Simulation summary

PET-OMat-S (machine-learned potential) run on B₅N₂P₂As (I4̄m2), at 7.5 GPa (remark: without LO-TO splitting) finished: highest-frequency Γ mode without LO–TO splitting = 944 cm-1
SevenNet-l3i5 (machine-learned potential) run on GaIn₃PSb₃ (Pm) (remark: without LO-TO splitting) finished: highest-frequency Γ mode without LO–TO splitting = 295 cm-1
DFT (LDA) run on Mg₂Si (Fm3̄m), at 6 GPa (remark: without LO-TO splitting) finished: highest-frequency Γ mode without LO–TO splitting = 333 cm-1; vs experimental value: Mg2Si (Fm-3m) at ambient pressure: highest zone-centre phonon 267 cm⁻¹ (at 300 K)
SevenNet-0 (machine-learned potential) run on Al₃Ga₂CuMg₃ (P6̄2m) (remark: without LO-TO splitting) finished: highest-frequency Γ mode without LO–TO splitting = 269 cm-1
DFT (PBEsol) run on NiRhIrTa (Pmmm) (remark: without LO-TO splitting) finished: highest-frequency Γ mode without LO–TO splitting = 225 cm-1
DFT (r2SCAN) run on Zn₄SSe₂Te (P4̄m2) (remark: without LO-TO splitting) finished: highest-frequency Γ mode without LO–TO splitting = 287 cm-1
PET-OMat-S+D3(BJ) (machine-learned potential) run on KCsBr₂ (Fm3̄m) (remark: without LO-TO splitting) finished: highest-frequency Γ mode without LO–TO splitting = 82 cm-1
DFT (PBEsol) run on Al₄In₂N₃As₃ (P3m1) (remark: without LO-TO splitting) finished: highest-frequency Γ mode without LO–TO splitting = 708 cm-1
r²SCAN+D3(BJ)-ATM run on AgGaSe2O8 (C2/m), -1% biaxial strain in the (001) plane (remark: without LO-TO splitting) finished: highest-frequency Γ mode without LO–TO splitting = 966 cm-1
DFT (LDA) run on PCl₂Br (P1) (remark: without LO-TO splitting) finished: highest-frequency Γ mode without LO–TO splitting = 453 cm-1
HISS run on Cr4N (Cmmm) (remark: doubtful: it relaxed to a cell whose proportions differ from the given one's by over 8%; without LO-TO splitting) finished: highest-frequency Γ mode without LO–TO splitting = 736 cm-1
r²SCAN+rVV10 run on Ge3O4 (P21/c), -0.75% uniaxial strain along [001] (remark: without LO-TO splitting) finished: highest-frequency Γ mode without LO–TO splitting = 801 cm-1
HSEsol run on Mg3RhGa2 (Immm) (remark: doubtful: it relaxed to a cell whose proportions differ from the given one's by over 8%; without LO-TO splitting) finished: highest-frequency Γ mode without LO–TO splitting = 299 cm-1
hybrid DFT (HSE06) run on AgPdSrBa (Amm2), -2% biaxial strain in the (001) plane (remark: without LO-TO splitting) finished: highest-frequency Γ mode without LO–TO splitting = 119 cm-1
SevenNet-0+D3(BJ) (machine-learned potential) run on SiHF₃ (Cmc2₁), at 4.5 GPa (remark: without LO-TO splitting) finished: highest-frequency Γ mode without LO–TO splitting = 2647 cm-1
MACE-MPA-0 (machine-learned potential) run on Cu₃Sr₂Ge (R3̄m) (remark: without LO-TO splitting) finished: highest-frequency Γ mode without LO–TO splitting = 138 cm-1
DFT (PBEsol) run on Rb2PdS2 (Immm) (remark: without LO-TO splitting) finished: highest-frequency Γ mode without LO–TO splitting = 319 cm-1
rVV10 run on BTe (Fmm2) (remark: without LO-TO splitting) finished: highest-frequency Γ mode without LO–TO splitting = 925 cm-1
EAM (force field) run on L12 AlNi₃, +3.6% biaxial strain in the (110) plane, other dimensions held (remark: without LO-TO splitting) finished: highest-frequency Γ mode without LO–TO splitting = 359 cm-1
DFT (r2SCAN) run on PbGa₂Te₄ (C2/m) (remark: without LO-TO splitting) finished: highest-frequency Γ mode without LO–TO splitting = 245 cm-1
DFT (PBEsol) run on Al₂In₃P₄Sb (Imm2), +0.8% uniaxial strain along [100] (remark: without LO-TO splitting) finished: highest-frequency Γ mode without LO–TO splitting = 398 cm-1
PET-OMat-S (machine-learned potential) run on InGaAsBi (P4̄m2) (remark: without LO-TO splitting) finished: highest-frequency Γ mode without LO–TO splitting = 203 cm-1
hybrid DFT (HSE06) run on VC (Cmcm) (remark: doubtful: it relaxed to a cell whose proportions differ from the given one's by over 8%; without LO-TO splitting) finished: highest-frequency Γ mode without LO–TO splitting = 643 cm-1
DFT (LDA) run on SiS2 (P3221), at 3 GPa (remark: without LO-TO splitting) finished: highest-frequency Γ mode without LO–TO splitting = 553 cm-1; vs experimental value: SiS2 (bulk chain structure of edge-sharing tetrahedra, Ibam) at ambient pressure: highest zone-centre phonon 630 cm⁻¹ (Raman)